First-principles data

HSE06 run on CdClF in P4/nmm finished: calculated least direct gap = 4.22 eV, density = 5.00 g/cm³, energy above competing phases = 105 meV/atom
HSE06 run on NaSbSe₂ in No. 166 finished: calculated least direct gap = 1.38 eV; vs expt.: NaSbSe2 (Fm-3m): band gap = 1.3 eV (298 K, approximate)
HSE06 run on Cd₂Cl₅(CN) in No. 8 finished: calculated least direct gap = 3.73 eV
HSE06 run on Ac₂MgHfO₆ in No. 14 finished: calculated least direct gap = 5.54 eV, density = 9.16 g/cm³
r²SCAN run on Be₃As₂ in No. 137 finished: calculated least direct gap = 0.84 eV
HSE06 run on CsCuSe₄ in No. 19 finished: calculated least direct gap = 1.97 eV
HSE06 run on BPH₄ in No. 38 finished: calculated least direct gap = 6.00 eV
HSE06 run on LiGaS2 in I-42d finished: calculated least direct gap = 4.22 eV; vs expt.: LiGaS2 (orthorhombic Pna21): band gap = 4.15 eV (single crystal, optical absorption)
HSE06 run on KAs2O3I in R3m finished: calculated least direct gap = 4.66 eV
HSE06 run on TlAg₂GaTe₄ in No. 82 finished: calculated least direct gap = 0.61 eV
HSE06 run on AgBiSeS in No. 31 finished: calculated least direct gap = 1.18 eV
HSE06 run on Pb₄OSe₃ in No. 59 finished: calculated least direct gap = 1.23 eV
HSE06 run on t-BaSnF₄ finished: calculated least direct gap = 4.57 eV
HSE06 run on NaBeF3 in C2/c finished: calculated least direct gap = 9.65 eV
HSE06 run on B₃AsP₂ in No. 160 finished: calculated least direct gap = 3.53 eV
HSE06 run on KSeO₂Cl in No. 11 finished: calculated least direct gap = 2.85 eV
HSE06 run on LiNO3 in R-3c finished: calculated least direct gap = 5.58 eV
HSE06 run on Pt₄SnSe₆ in No. 156 finished: calculated least direct gap = 1.45 eV, density = 8.43 g/cm³
r²SCAN+rVV10 run on CsPCl₆ in No. 166 finished: calculated least direct gap = 1.57 eV
HSE06 run on KTa3O5F6 in P-62m finished: calculated least direct gap = 5.95 eV, calculated band gap with spin-orbit coupling = 5.41 eV
HSE06 run on demicheleite-(I) (BiSI) finished: calculated least direct gap = 2.50 eV; vs expt.: smallest direct gap = 1.63 eV (room-temperature photoluminescence peak)
HSE06 run on Te2SeO7 in Pmn21 finished: calculated least direct gap = 4.71 eV
HSE06 run on Pb₂GeTeSe₂ in No. 156 finished: calculated least direct gap = 0.88 eV
HSE06 run on CsAcSe₂ in No. 166 finished: calculated least direct gap = 3.39 eV
HSE06 run on HfMo₂O₈ in No. 198 finished: calculated least direct gap = 5.09 eV
HSE06 run on Ba₂CaI₃Cl₃ in No. 157 finished: calculated least direct gap = 4.82 eV
HSE06 run on lizardite-1T (Mg₃Si₂O₅(OH)₄) finished: calculated least direct gap = 6.28 eV
HSE06 run on molybdomenite (PbSeO₃) finished: calculated least direct gap = 4.12 eV; vs expt.: band gap = 3.17 eV
r²SCAN run on B2SeS in R3m finished: calculated least direct gap = 3.46 eV
HSE06 run on ilmenite-type ZnGeO₃ finished: calculated least direct gap = 4.64 eV, density = 6.25 g/cm³, energy above competing phases = 37 meV/atom
HSE06 run on GeCl3 in R-3 finished: calculated least direct gap = 4.54 eV
r²SCAN+rVV10 run on TlCrSn₂Se₆ in No. 12 finished: calculated least direct gap = 0.74 eV